Compound, Symmetry, Case, Functional, Calculated bandgap energy [eV], experimental value
Mo2S3Se, P21/m, +1.2% biaxial strain in the (001) plane, rev-vdW-DF2, 0.71, "Mo2S3Se (alloy, P63/mmc): optical gap 1.79 eV (1 layer, photoluminescence)"
In5PAs4, "I-4m2, tetragonal", -, WC, 0.00, -